According to PBE0@PBE, BaAl2SnO6 (R3) (on the lattice of PbAl2SnO6) has a calculated bandgap energy of 4.04 eV.

At the r²SCAN level, SrMn2Si2O7 (Cmcm) shows a magnetization M of 0.00 μB per atom.

At the PBE level, ScBP2 (C2/m) (on the lattice of AlBP2) shows a density of electronic states g(E) within roughly 0.2 eV on either side of the Fermi level of 0.316 states/eV per atom.

At the TASK level, antifluorite lithium telluride (at a pressure of 1 GPa) shows a calculated bandgap energy of 3.96 eV.

At the r2SCAN+rVV10 level, PbZnO2 (P4mm) shows a calculated direct gap Eg,dir of 2.099 eV.

At the PET-OMat-S (machine-learned potential) level, Ni3Cu3Sn2 (Amm2) (-3% biaxial strain in the (001) plane) shows a strain energy of 14.42 meV/atom and a half-trace of the in-plane stress tensor (compression negative) of -5.697 GPa.

According to PBEsol, hafnium oxide (HfO2) (P4_2/nmc) (uniaxial ε_[001] = +2.4%, ε⊥ = 0) has an average nearest-neighbor distance of 2.059 Å, a smallest first-neighbour distance of hafnium of 2.059 Å and a largest Hf–ligand distance in the first coordination shell of 2.059 Å.

According to LDA, a sheet of CdSn3O4 (+1% uniaxial strain in its plane, at right angles to a shortest lattice vector) (remark: doubtful) has a VBM depth below vacuum of 4.50 eV.

According to PBE+D3(BJ), Hf3ZrS6Se2 (Cm) (ε_biax = +2.4% in the (100) plane) has a largest Hf–ligand distance in the first coordination shell of 2.675 Å and an out-of-plane strain ε⊥ for the (100) orientation of -0.969 %.

According to LDA, BaSrTiHfO6 (I-4) (ε_biax = -2% in the (110) plane) has a calculated direct gap Eg,dir of 2.529 eV.

According to PBE, CoFeNi2 (P4mm) has a volume of 11.1 Å^3/atom.

At the EAM (force field) level, CoNi2Pd2 (R3m) shows a lowest optical-branch frequency at the BZ center (negative for an imaginary mode) of 57.20 cm⁻¹.

At the WC level, ReO3-type tungsten trioxide shows a calculated direct gap Eg,dir of 1.531 eV. When WO3 (P21/c) is measured, the smallest direct gap is 3.5 eV (direct optical gap, photoelectrochemical).

At the MACE-MPA-0 (machine-learned potential) level, sodium thioarsenate (Na3AsS4) (P-42_1c) (+2.4% equibiaxial strain in (100), other strain components zero) shows a strain energy of 3.904 meV/atom and a half-trace of the in-plane stress tensor (compression negative) of 1.086 GPa.

According to PET-MAD-S 1.6+D3(BJ) (machine-learned potential), 2H-tungsten diselenide (P6_3/mmc) (at a pressure of 2 GPa) has a volume of 19.9 Å^3/atom. In experiments on WSe2 (P63/mmc) at ambient pressure, the volume is 20.15 Å³/atom (diffraction).

According to r²SCAN, Tl2Y2S3O (Pm) has a volume of 24.7 Å^3/atom.

At the GW (G0W0@PBE) level, ordered GeS0.5Se0.5 (Pmn2_1) (+3.6% shear, axes [100] and [001]) shows a calculated direct gap Eg,dir of 1.577 eV. Experiment gives unstrained GeS0.5Se0.5 (alloy, Pnma) a smallest direct gap of 1.38 eV (polarised absorption and photoreflectance).

According to LDA, bcc cobalt has a density of electronic states g(E) within roughly 0.2 eV on either side of the Fermi level of 1.545 states/eV per atom, an average electron speed at the Fermi level of 2.951 10⁵ m/s, an electron spin polarization in an energy window around EF of -80.10 % and a maximum spin magnetic moment on a single atom of 1.645 μ_B. Experiment gives Co (Im-3m) an ordered moment of 1.7 μB (film, for Co).

At the PBE level, ordered Si0.5Ge0.5O2 (Pnc2) (remark: without LO-TO splitting) shows an ω_max(Γ) of 819 cm⁻¹.

According to PBE, TiSiC2 (P3m1) (ordered, space group P3m1, 38% unlike pairs) has a volume of 11.8 Å^3/atom.

According to PBE+U, KCdMn2F7 (Imma) has a volume of 15.0 Å^3/atom.

According to LDA, GeSSe (P3m1) (+1% axial strain in the [1-100] direction) has a volume of 20.1 Å^3/atom.

According to PBE+D3, InTe (P-6m2) (on the lattice of InSe) (remark: doubtful: the gap is so narrow that the bands may be crossed or inverted) has a calculated bandgap energy of 0.12 eV. When unstrained InTe (I4/mcm) is measured, the band gap is 0.22 eV (polycrystal, optical absorption).

According to PBEsol, ordered Mg0.75Zn0.25O (Pm-3m) has a volume of 9.5 Å^3/atom.

According to PBEsol, Pb2Bi2O5 (P2_1/c) has an average electron effective mass of 0.67 m0.

At the PBE level, Al4AsPS3 (P-6m2) shows a volume of 19.7 Å^3/atom.

According to LDA, ordered Hf0.75Zr0.25O2 (P-42m) (-1% axial strain in the [001] direction) has an average electron effective mass of 0.79 m0.

At the PET-OMat-S (machine-learned potential) level, CrTeO6 (P4mm) (remark: without LO-TO splitting) shows an ω_max(Γ) of 1003 cm⁻¹.

At the PBE level, Cd3Y2In3 (P-6m2) shows a density of electronic states g(E) within roughly 0.2 eV on either side of the Fermi level of 0.552 states/eV per atom.

At the PET-OMat-S (machine-learned potential) level, PdNiZn2 (Pmmm) (+3.6% shear, axes [100] and [001]) (remark: without LO-TO splitting) shows an ω_max(Γ) of 223 cm⁻¹.

According to AM05, TaTi3Si3Ge (Pmm2) (ε_biax = +1.2% in the (001) plane) has a density of electronic states g(E) within roughly 0.2 eV on either side of the Fermi level of 0.611 states/eV per atom.

At the r²SCAN level, ordered Ge0.25Si0.75 (P3m1) (+1.6% axial strain in the [0001] direction) shows a lowest optical-branch frequency at the BZ center (negative for an imaginary mode) of 98.68 cm⁻¹.